Calculated properties

Ta4CN [C2/m] by r²SCAN -> rms displacement of N along the a axis at 298 K 0.061 angstrom, RMS atomic displacement (N, b axis, 298 K) 0.060 angstrom, r.m.s. amplitude of thermal vibration of N along the c-axis at T = 298 K 0.058 angstrom
BaCu2O3 [Cmmm], for T = 300 K by r²SCAN -> lattice thermal conductivity κL of an individual 100 nm crystallite along the a axis 6.5 W m⁻¹ K⁻¹, intragranular κ_lat along the b axis (grain size 100 nm) 4.5 W m⁻¹ K⁻¹, c-axis κph within one 100 nm crystallite 2.4 W m⁻¹ K⁻¹
BiCuSCl2 [Cmcm], electrons by r2SCAN+SOC (remark: The undoped crystal's own electrons and holes change the coefficient by 10 μV/K or more up to 10¹⁹ per cm³ at 600 K and up to 10²⁰ at 900 K, and the second set's often at heavier doping and lower temperature too. Those values hang on the gap, and on giving electrons and holes the same relaxation time. r2SCAN usually makes a gap too narrow. HSE06 gives these bands a gap of 1.26 eV) -> S (600 K, doping 1e+18 cm⁻³) -241 uV/K, S (600 K, doping 1e+19 cm⁻³) -372 uV/K, S (600 K, doping 1e+20 cm⁻³) -232 uV/K, S (600 K, doping 1e+21 cm⁻³) -70 uV/K
ZnGeAs2 [P-4m2] by r²SCAN -> average volume per atom 22.5 Å³/atom [observed: ZnGeAs2 (I-42d): volume = 22.40 Å³/atom (diffraction)]